Relaxed structures from a DFT study of Zr on C's site in Si2CN4 (Aea2)

They can include metastable forms and reference structures, such as a clean host or a free molecule. Learned potentials proposed many of the starting structures, and made any amorphous part.

A periodic cell (C11N48Si24Zr, charge -4), relaxed in r2SCAN with forces of up to 0.25 eV/Å left:
84
Lattice="10.9346 0 0 5.4673 -6.963 -7.2743 5.4673 6.963 -7.2743" pbc="T T T"
C 16.426 -0.03 -14.3
C 19.299 -0.049 -12.435
N 13.757 -1.188 -11.853
C 13.602 0.004 -11.911
N 13.462 1.198 -11.891
N 19.215 -1.222 -11.785
N 18.949 1.074 -11.788
Si 13.312 -4.263 -9.7
Si 7.674 -4.123 -9.676
Si 10.487 -2.886 -9.7
Si 15.884 -2.752 -9.688
Si 11.489 2.83 -9.693
Si 16.983 2.812 -9.707
Si 8.742 4.148 -9.683
Si 14.293 4.19 -9.687
C 11.024 -0.038 -9.486
N 11.183 1.163 -9.471
N 10.894 -1.24 -9.431
N 16.045 -1.109 -9.374
C 16.442 0.024 -9.438
N 16.807 1.163 -9.411
N 11.72 -3.889 -8.953
N 17.161 -3.598 -8.923
N 8.98 -3.242 -8.92
N 14.39 -3.154 -8.914
N 7.522 3.233 -8.907
N 12.961 3.299 -8.919
N 15.695 3.573 -8.907
N 10.243 3.74 -8.912
Zr 14.929 -6.908 -7.314
Si 5.941 -4.047 -7.252
Si 8.795 -2.834 -7.259
Si 7.681 2.815 -7.251
Si 13.105 2.8 -7.258
Si 11.523 -4.157 -7.249
Si 14.209 -2.807 -7.24
N 13.42 1.139 -7.222
Si 10.418 4.093 -7.227
Si 15.881 4.065 -7.234
N 8.424 -1.188 -7.083
C 13.517 -0.053 -7.117
C 8.318 0.012 -7.104
N 8.218 1.213 -7.076
N 11.069 -5.79 -7.003
N 16.185 -5.487 -7.022
N 13.593 -1.248 -6.984
N 5.303 5.627 -7.008
N 10.835 5.731 -7.013
N 13.051 -3.868 -6.52
N 7.527 -3.729 -6.516
N 10.316 -3.147 -6.491
N 15.768 -2.866 -6.503
N 6.156 2.992 -6.498
N 11.581 3.076 -6.468
N 14.361 3.605 -6.474
N 8.881 3.809 -6.498
Si 7.661 -4.123 -4.856
Si 13.184 -4.307 -4.819
Si 4.918 -2.78 -4.804
Si 10.425 -2.709 -4.774
Si 6.036 2.793 -4.807
Si 8.746 4.167 -4.82
Si 14.162 4.17 -4.836
Si 11.385 2.674 -4.738
N 10.605 -1.102 -4.424
C 5.512 -0.015 -4.402
N 5.751 1.163 -4.414
N 5.282 -1.194 -4.306
N 10.74 1.228 -4.278
N 6.151 -3.767 -4.093
N 11.657 -3.754 -4.094
N 3.422 -3.204 -4.073
N 8.888 -3.223 -4.084
N 12.977 3.07 -4.087
N 7.555 3.174 -4.079
N 4.79 3.725 -4.082
N 10.282 3.913 -4.1
C 10.229 0.064 -3.958
C 9.039 0.052 -2.769
N 8.523 1.176 -2.283
N 2.973 -1.17 -2.143
N 8.734 -1.093 -2.144
C 2.718 0.011 -2.123
N 2.497 1.194 -2.048

A periodic cell (C11N48Si24Zr, charge -1, atomic moments summing to 0.6 μB), relaxed in r2SCAN with forces of up to 0.37 eV/Å left:
84
Lattice="10.9346 0 0 5.4673 -6.963 -7.2743 5.4673 6.963 -7.2743" pbc="T T T"
C 10.926 -0.009 -14.306
C 16.428 -0.004 -14.069
C 19.006 -0.058 -12.016
N 13.987 -1.113 -11.85
C 13.478 -0.033 -11.797
N 19.356 1.175 -11.758
N 19.712 -1.116 -11.747
N 12.88 1.051 -11.694
Zr 10.602 0.259 -10.767
Si 7.711 -4.091 -9.659
Si 13.157 -4.146 -9.655
Si 10.485 -2.815 -9.689
Si 15.884 -2.847 -9.65
N 11.034 -1.278 -9.7
Si 14.214 4.106 -9.68
Si 8.702 4.235 -9.65
Si 16.977 2.784 -9.649
Si 11.357 2.981 -9.601
N 16.286 -1.222 -9.439
C 16.452 -0.03 -9.417
N 16.614 1.163 -9.335
N 10.736 1.503 -9.32
N 11.635 -3.91 -8.9
N 17.111 -3.796 -8.895
N 14.37 -3.174 -8.897
N 8.925 -3.145 -8.895
N 7.549 3.175 -8.902
N 12.946 3.265 -8.9
N 15.73 3.747 -8.92
N 10.252 4.157 -8.892
Si 13.114 2.839 -7.252
Si 11.515 -4.175 -7.221
Si 6.002 -4.146 -7.222
Si 8.765 -2.842 -7.216
Si 14.202 -2.805 -7.226
Si 7.691 2.788 -7.238
Si 15.877 4.113 -7.243
Si 10.391 4.216 -7.189
N 13.803 -1.182 -6.976
C 8.216 -0.038 -6.96
C 13.652 0.014 -7.029
N 8.06 1.156 -6.999
N 13.53 1.214 -7.01
N 5.374 5.751 -7.019
N 5.549 -5.767 -6.946
N 11.158 -5.784 -6.85
N 8.343 -1.238 -6.845
N 10.748 5.779 -6.658
N 7.542 -3.869 -6.47
N 13.026 -3.81 -6.466
N 10.284 -3.212 -6.481
N 15.736 -3.139 -6.483
N 6.163 3.147 -6.491
N 11.602 3.183 -6.488
N 8.877 3.78 -6.467
N 14.349 3.809 -6.499
Si 7.583 -4.166 -4.77
Si 13.224 -4.236 -4.788
Si 10.441 -2.907 -4.802
Si 4.892 -2.736 -4.808
Si 6.037 2.787 -4.81
Si 11.48 2.79 -4.817
Si 8.759 4.148 -4.799
Si 14.241 4.162 -4.801
N 5.037 -1.078 -4.579
C 10.967 -0.065 -4.57
C 5.521 0.022 -4.596
N 6.013 1.119 -4.56
N 11.193 1.125 -4.568
N 10.744 -1.254 -4.51
N 11.668 -3.881 -4.063
N 8.936 -3.37 -4.051
N 12.955 3.257 -4.052
N 4.732 3.552 -4.054
N 6.16 -3.574 -4.033
N 3.409 -3.147 -4.04
N 7.508 3.277 -4.037
N 10.242 3.722 -4.044
N 8.437 -1.196 -2.315
C 8.305 0.003 -2.287
N 2.59 -1.166 -2.202
C 2.632 0.04 -2.211
N 2.649 1.245 -2.162
N 8.199 1.204 -2.223

A periodic cell (C11N48Si24Zr, charge -1, atomic moments summing to 0.6 μB), relaxed in r2SCAN with forces of up to 0.35 eV/Å left:
84
Lattice="10.9346 0 0 5.4673 -6.963 -7.2743 5.4673 6.963 -7.2743" pbc="T T T"
C 11.065 -0.058 -14.44
C 16.595 -0.033 -14.222
Zr 19.466 0.256 -13.191
N 19.035 -1.279 -12.123
N 13.783 -1.223 -11.861
C 13.617 -0.03 -11.841
N 13.455 1.162 -11.76
N 19.335 1.501 -11.745
Si 15.869 -2.804 -9.652
Si 11.444 2.788 -9.663
Si 16.956 2.839 -9.676
Si 14.194 4.114 -9.668
Si 7.621 -4.175 -9.646
Si 13.133 -4.145 -9.647
Si 10.37 -2.843 -9.642
Si 8.744 4.217 -9.614
C 16.417 0.015 -9.454
N 16.266 -1.182 -9.402
C 10.917 -0.037 -9.385
N 11.073 1.157 -9.423
N 16.539 1.215 -9.434
N 10.79 -1.237 -9.271
N 11.592 -3.87 -8.896
N 17.045 -3.809 -8.891
N 8.852 -3.213 -8.905
N 14.334 -3.14 -8.908
N 12.973 3.147 -8.918
N 7.534 3.182 -8.913
N 10.259 3.782 -8.893
N 15.723 3.812 -8.924
Si 5.912 -4.235 -7.213
Si 11.554 -4.166 -7.195
Si 8.695 -2.907 -7.227
Si 14.244 -2.736 -7.233
Si 7.657 2.79 -7.242
Si 13.099 2.787 -7.235
Si 10.378 4.149 -7.224
Si 15.829 4.162 -7.225
N 14.098 -1.077 -7.003
C 8.166 -0.066 -6.995
C 13.614 0.022 -7.021
N 7.94 1.124 -6.994
N 13.121 1.119 -6.987
N 10.618 5.85 -7.002
N 5.248 -5.788 -6.908
N 8.389 -1.255 -6.934
N 15.826 5.847 -6.898
N 11.725 -5.911 -6.844
N 7.468 -3.881 -6.487
N 12.976 -3.573 -6.457
N 10.201 -3.37 -6.476
N 15.727 -3.146 -6.466
N 6.182 3.256 -6.478
N 11.628 3.276 -6.463
N 14.404 3.551 -6.478
N 8.895 3.723 -6.468
Si 7.626 -4.179 -4.799
Si 13.246 -3.984 -4.751
Si 10.389 -2.858 -4.83
Si 4.966 -2.728 -4.801
Si 11.446 2.816 -4.806
Si 5.957 2.872 -4.81
Si 8.719 4.115 -4.801
Si 14.117 4.147 -4.839
N 10.699 -1.196 -4.741
C 10.83 0.003 -4.713
N 5.609 -1.166 -4.626
C 5.568 0.04 -4.635
N 5.55 1.245 -4.585
N 10.935 1.203 -4.648
N 6.119 -3.787 -4.052
N 11.656 -3.699 -4.05
N 8.873 -3.215 -4.07
N 12.968 3.05 -4.052
N 3.417 -2.809 -4.042
N 7.491 3.167 -4.046
N 4.744 3.821 -4.047
N 10.233 3.789 -4.048
N 8.294 -1.211 -2.167
C 8.209 -0.008 -2.182
N 8.119 1.197 -2.097
N 2.511 1.18 -2.002
C 2.708 -0.004 -1.946
N 2.921 -1.183 -1.808
